Compound  Space group  Case  Theory  Remark  Result  expt.
Hf3VSe8  -  2D sheet, biaxial strain ε∥ = -0.8%  PBEsol  doubtful: the average over energy may be far from the value at the Fermi level itself, and can even change the other way  N(E) within ~0.2 eV of EF 0.448 states/eV per atom  -
GeSi5  I-4m2  -  TPSS  -  mean atomic volume 20.7 A^3/atom  -
yttrium orthoaluminate  R32  uniaxial strain ∥ [0001]: -2%  PBEsol  -  lattice parameter along the a axis 5.363 Å; lattice parameter c 13.49 Å; density 4.859 g/cm^3; mean nearest-neighbour (NN) spacing 2.002 Å; shortest bond length from O to its first coordination sphere 1.966 Å; maximum distance from O to its first-shell neighbors 2.131 Å  unstrained YAlO3 (Pnma): density = 5.37 g/cm³ (298 K, Ce-activated)
SnPbO3  Amm2  (001) biaxial strain, ε = -2.4%  AM05  -  hole effective mass (harmonic mean over directions) 0.869 m_0; energy relative to the unstrained structure 13.46 meV/atom; half-trace of the in-plane stress tensor (compression negative) -6.557 GPa  -
matlockite-type BaFCl  P4/nmm  at 1 GPa  r2SCAN  -  hole effective mass (harmonic mean over directions) 1.539 m_0; m.p. 1318 K  BaFCl (PbFCl type, P4/nmm) at ambient pressure: melting point = 1281 K
ZrTa2C3  P-3m1  uniaxial strain ∥ [0001]: +0.8%  r2SCAN  -  lowest optical phonon frequency at Γ (imaginary shown as negative) 93.64 cm-1  -
CoPd  R-3m  -  EAM (force field)  -  mean atomic volume 13.2 A^3/atom  -
Tl3Mg  P63/mmc  uniaxial strain ∥ [11-20]: -3%  LDA  -  mean atomic volume 25.1 A^3/atom  -
rubidium bromide  Pm-3m  (001) biaxial strain, ε = +2%  LDA  -  average ε∞ 3.118; zero-frequency electronic refractive index (directional average) 1.766; birefringence n∥ − n⊥ relative to the optic axis -0.003  unstrained RbBr (Fm-3m): refractive index = 1.525 (at 10000 nm); unstrained RbBr (NaCl structure, Fm-3m): electronic permittivity = 2.33 (square of refractive index)
ZrTaWSi6  P2  uniaxial strain ∥ [010]: +1.5%  PBE  -  computed energy gap 0.00 eV  -
yttria  R-3c  -  PBEsol  doubtful  hole effective mass (harmonic mean over directions) 2.132 m_0  -
wurtzite GaP  P63mc  -  LDA  without LO-TO splitting  highest Γ-point phonon frequency 377 cm-1  GaP (zinc blende, F-43m): highest zone-centre phonon = 367.3 cm⁻¹ (300 K, Raman scattering)
A15 trivanadium silicide  -  P = 8 GPa  r2SCAN  without LO-TO splitting  highest Γ-point phonon frequency 374 cm-1  -
Ta2Nb3C5  R-3m  (0001) biaxial strain, ε = +1%  PET-OMat-S (machine-learned potential)  -  mean atomic volume 11.5 A^3/atom  -
WMoGe2Si2  Cmmm  -  PBE  -  N(E) within ~0.2 eV of EF 0.163 states/eV per atom  -
platinum dibismuthide  P-3m1  -  PET-MAD-S 1.6 (machine-learned potential)  -  structural energy difference relative to the P31m form 3.130 meV/atom  -
Mg5ZnO6  Cmmm  P = 7.5 GPa  PBEsol  -  computed direct band gap 4.176 eV  -
Nb3AsP2  Cm  Cm-ordered, unlike-pair fraction 42%  r2SCAN  doubtful: it includes the strain energy of another functional's geometry  energy difference ΔE with respect to the Cm arrangement having 25% dissimilar-atom pairs 3.661 meV/atom  -
Sc2Ge2Se2S3  P3m1  (0001) biaxial strain, ε = -1%  PBEsol0  doubtful: it includes the strain energy of another functional's geometry  energy relative to the unstrained structure -5.343 meV/atom  -
6H-CsFeF3  -  -  r2SCAN  -  computed gap between occupied and unoccupied bands at the sampled k-points (may overestimate the band gap, reported as 0 below 0.1 eV) 0.00 eV  -
CrPtS4  P2/m  -  vdW-DF-cx  -  N(E) within ~0.2 eV of EF 0.455 states/eV per atom; degree of spin polarisation around EF 40.84 %; largest local spin magnetic moment μ_spin 2.691 μ_B  -
Ge3Si  P-6m2  uniaxial strain ∥ [0001]: -1.5%  PBEsol  without LO-TO splitting  highest Γ-point phonon frequency 403 cm-1  -
CsAuCuCl3  Ama2  uniaxial strain ∥ [100]: -1.6%  PET-MAD-S 1.6 (machine-learned potential)  -  mean atomic volume 28.6 A^3/atom  -
VS2  -  sheet  WC  -  magnetic moment 0.25 μ_B/atom  -